TlSe-type InGaSe2 (I4/mcm), +2.4% uniaxial strain along [110]
functional: HISS
calculated lowest direct bandgap: 0.481 eV
strain energy E_s: 1.546 meV/atom
tension-positive uniaxial stress: 0.788 GPa

Ba2TeSe2 (I4/mmm)
functional: GGA-PBEsol
heat of formation: -1.60 eV/atom

MgNa2SnTe4 (I-4)
functional: GGA-PBEsol
mass density: 4.028 g/cm^3
mean distance to the closest neighbouring atom: 2.850 angstrom
unit-cell parameter a: 7.432 angstrom
mean bond length between the Te site and its 4 nearest neighbours: 2.946 angstrom

BaAg2MnSe4 (I222)
functional: GGA-PBEsol
volume per atom: 24.3 A^3/atom

intermetallic FeIr₈ (No. 139), +3% biaxial strain in the (001) plane
functional: MVS
electronic DOS in a window of about ±0.2 eV centered on the Fermi energy: 0.851 states/eV per atom
electron spin polarization in an energy window around E_F: 19.24 %
highest spin moment of any atom: 3.254 Bohr magnetons

InSbH6 (Fm-3m)
functional: GGA-PBEsol
heat of formation: 0.35 eV/atom

titanium tantalum tin carbide TiTa₂SnC₄ (No. 160)
functional: PET-OMAD-S (machine-learned potential)
heat of formation: -0.19 eV/atom

ScGeSbTe₄ (No. 160)
functional: vdW-DF-C09
heat of formation: -0.52 eV/atom

LaCuSb2O7Cl (P4/mmm), at 6 GPa
functional: GGA-PBEsol
volume per atom: 14.2 A^3/atom

intermetallic La₂CoAg (No. 11), +0.75% uniaxial strain along [010]
functional: r²SCAN
electronic DOS in a window of about ±0.2 eV centered on the Fermi energy: 0.696 states/eV per atom

KBa₂O₆Br (No. 148)
functional: GGA-PBEsol
remark: without LO-TO splitting
maximum zone-center phonon frequency (no LO-TO splitting): 668 1/cm

beryllium copper gallium sulfide BeCuGaS₃ (No. 9), on the lattice of BeCuGaSe3
functional: HSE
calculated lowest direct bandgap: 2.117 eV

intermetallic Sc₄AgNi₂Cd (No. 166)
functional: PET-OMat-S (machine-learned potential)
heat of formation: -0.31 eV/atom

Pt10SnPb (Pmmm)
functional: PET-MAD-S 1.6 (machine-learned potential)
heat of formation: -0.15 eV/atom

intermetallic Cr₃Mo₃Sn₂ (No. 148)
functional: GGA-PBEsol
elastic stiffness coefficient c33: 338.0 GPa
elastic stiffness coefficient c44: 116.5 GPa
Poisson's ratio (Voigt–Reuss–Hill average): 0.299
polycrystalline longitudinal elastic wave velocity v_l: 6.161 km s⁻¹
transverse wave speed c_T in a polycrystalline solid: 3.297 km s⁻¹
elastic Debye temperature θ_D: 446.2 K

B1 yttrium nitride, -0.8% biaxial strain in the (110) plane
functional: MACE-MPA-0+D3(BJ) (machine-learned potential)
remark: without LO-TO splitting
maximum zone-center phonon frequency (no LO-TO splitting): 245 1/cm

intermetallic Co₃Mn₂Pd₂Ni (No. 115)
functional: r²SCAN
volume per atom: 13.0 A^3/atom

indium gallium oxide InGaO₃ (No. 36)
functional: rev-vdW-DF2
calculated lowest direct bandgap: 1.489 eV
expt.: InGaO3 (β-Ga2O3 type, C2/m): band gap = 3.3 eV (approximate)

sodium lithium copper carbide Na₂LiCu₃C₆ (No. 155)
functional: r²SCAN
volume per atom: 18.3 A^3/atom

ordered Al₂Sn₀.₅Si₀.₅Te (No. 82), +2% biaxial strain in the (001) plane
functional: HSE
strain perpendicular to the (001) plane: -1.861 %

BaRhSO₆ (No. 149)
functional: r²SCAN
remark: doubtful: the average over energy may be far from the value at the Fermi level itself, and can even change the other way
electronic DOS in a window of about ±0.2 eV centered on the Fermi energy: 0.391 states/eV per atom

niobium tungsten sulfide NbWS₅ (No. 11)
functional: HSE
remark: doubtful: it includes the strain energy of another functional's geometry
heat of formation: -0.82 eV/atom

Sc4Sb2PTe (P4/mmm)
functional: mBEEF
volume per atom: 23.8 A^3/atom

titanium telluride Ti₇Te (No. 225), at 3 GPa
functional: GGA-PBEsol
volume per atom: 16.4 A^3/atom

barium indate (No. 14)
functional: GGA-PBEsol
median optical transition energy: 7.322 eV

intermetallic Sc₂Cu₂Ga (No. 127)
functional: r²SCAN
volume per atom: 16.8 A^3/atom

cadmium selenate (No. 63)
functional: GGA-PBEsol
elastic Debye temperature θ_D: 294.8 K

InGeP (No. 186), -4.5% biaxial strain in the (11-20) plane, other dimensions held
functional: HSE
electronic DOS in a window of about ±0.2 eV centered on the Fermi energy: 0.321 states/eV per atom

Al₂BNP₂ (No. 8)
functional: SevenNet-l3i5 (machine-learned potential)
G_H: 49.84 GPa
Hill Young's modulus E_H: 128.5 GPa
Poisson's ratio (Voigt–Reuss–Hill average): 0.289
estimated Vickers hardness (empirical correlation): 7.526 GPa
polycrystalline longitudinal elastic wave velocity v_l: 7.673 km s⁻¹
transverse wave speed c_T in a polycrystalline solid: 4.179 km s⁻¹

Ga₄GeSb₂Te (No. 8)
functional: GGA-PBEsol
volume per atom: 27.7 A^3/atom

C₂H₂N₂S₂ (No. 61)
functional: DFT-LDA
volume per atom: 12.8 A^3/atom
expt.: volume = 14.53 Å³/atom (296 K, diffraction)

ordered Zn₀.₅Cd₀.₅Te (No. 115)
functional: r²SCAN
volume per atom: 31.8 A^3/atom